{"formula": "tetragonal As4 Be1 Ge2 Zn1", "sg": "I-42m", "xc": "HISS", "calculated minimum vertical band gap [eV]": 1.044, "hole effective mass (harmonic mean over directions) [m₀]": 0.166}
{"formula": "orthorhombic Ag1 Cs2 Cu1 O4", "sg": "Amm2", "case": "(010) slab, 10.4 Å slab", "xc": "HISS", "calculated minimum vertical band gap [eV]": 3.759}
{"formula": "trigonal S5 Te1 Zr3", "sg": "P31m", "case": "free-standing 2D crystal, 1-layer", "xc": "rVV10", "calculated minimum vertical band gap [eV]": 1.236}
{"formula": "monoclinic Ge4 S1 Se2 Te1", "sg": "Pm", "case": "free-standing 2D crystal, 3 monolayers", "xc": "DFT-HSE06", "calculated minimum vertical band gap [eV]": 1.415}
{"formula": "triclinic Cl1 Hg1 Te1", "sg": "P-1", "case": "free-standing 2D crystal, 4 monolayers", "xc": "r²SCAN+D3(BJ)+SOC", "calculated minimum vertical band gap [eV]": 1.084}
{"formula": "Al2 Ca1 Te4", "case": "film, in (100) orientation,, slab thickness of about 12 Å, surface indexed in the ordered cell", "xc": "DFT-HSE06", "calculated minimum vertical band gap [eV]": 2.367}
{"formula": "BeGeN2", "sg": "Pna21", "case": "(010) surface, 11.8 Å film", "xc": "DFT-HSE06", "calculated minimum vertical band gap [eV]": 3.995, "lab value": "bulk BeGeN2 (Pmc21): band gap = 4.9 eV (powder, diffuse reflectance)"}
{"formula": "Cu2CdSiS2Te2", "sg": "Fmm2", "case": "(110) surface, 11.5 Å film", "xc": "DFT-HSE06", "calculated minimum vertical band gap [eV]": 2.100}
{"formula": "TiSn3S2Se6", "sg": "Cm", "case": "sheet, 1 layer", "xc": "HSE06+D3", "calculated minimum vertical band gap [eV]": 1.416}
{"formula": "monoclinic Ga2 Ge2 O7", "sg": "P21/c", "case": "(010) slab, 9.7 Å slab", "xc": "r²SCAN+D3(BJ)-ATM", "calculated minimum vertical band gap [eV]": 2.712}
{"formula": "tetragonal TlGaSe2 (thallium gallium diselenide)", "sg": "I4/mcm", "case": "(100) slab, 11.9 Å slab", "xc": "DFT-r2SCAN", "calculated minimum vertical band gap [eV]": 1.044}
{"formula": "tetragonal As1 Ba1 Cd1 F1", "sg": "P4/nmm", "case": "(100) slab, 10.9 Å slab", "xc": "DFT-HSE06", "calculated minimum vertical band gap [eV]": 1.619}
{"formula": "Fr1 Lu1 S2", "case": "film, in (11-20) orientation,, ≈8-Å-thick layer with the outermost Fr substituted by K, indices in the ordered crystal's lattice basis", "xc": "DFT-HSE06", "calculated minimum vertical band gap [eV]": 3.167}
{"formula": "tetragonal AgCl (silver chloride)", "sg": "P42/mnm", "case": "(100) slab, 7.1 Å slab", "xc": "HSE12", "calculated minimum vertical band gap [eV]": 3.436, "lab value": "bulk AgCl (Fm-3m): smallest direct gap = 5.1 eV (roughly, at an unstated temperature, from the absorption edge)"}
{"formula": "Mg2Cd3S3Se2", "sg": "Imm2", "xc": "DFT-PBEsol", "calculated minimum vertical band gap [eV]": 1.319}
{"formula": "orthorhombic Cs1 Ga1 Hg2 Te4", "sg": "I222", "case": "(001) slab, 4.7 Å slab", "xc": "HSEsol", "calculated minimum vertical band gap [eV]": 2.817}
{"formula": "CdBiS2Cl", "sg": "C2/m", "case": "(110) surface, 11.3 Å film", "xc": "DFT-HSE06", "calculated minimum vertical band gap [eV]": 2.978}
{"formula": "SrGaAlSe4", "sg": "P4/nbm", "case": "(101) surface, 12.0 Å film", "xc": "DFT-HSE06", "calculated minimum vertical band gap [eV]": 2.878}
{"formula": "orthorhombic AgInS2 (silver indium sulfide)", "sg": "Pna21", "case": "(100) slab, 7.0 Å slab", "xc": "HSEsol", "calculated minimum vertical band gap [eV]": 2.109, "lab value": "bulk AgInS2 (Pna21): band gap = 2.01 eV (10 K, photoluminescence)"}
{"formula": "CdGaSbSe", "sg": "R3m", "case": "(11-20) surface, 15.1 Å film", "xc": "HISS+SOC", "calculated minimum vertical band gap [eV]": 1.623}
{"formula": "monoclinic At2 Br1", "sg": "C2", "xc": "rVV10", "calculated minimum vertical band gap [eV]": 0.812}
{"formula": "monoclinic Ga1 In5 Sb6", "sg": "C2", "case": "(100) slab, 20.5 Å slab", "xc": "DFT-r2SCAN", "calculated minimum vertical band gap [eV]": 0.558}
{"formula": "tetragonal Ag1 La1 O1", "sg": "P4/nmm", "case": "(100) slab, 10.0 Å slab", "xc": "HISS+SOC", "calculated minimum vertical band gap [eV]": 0.205}
{"formula": "AuO", "sg": "I41/a", "xc": "WC", "calculated minimum vertical band gap [eV]": 0.625}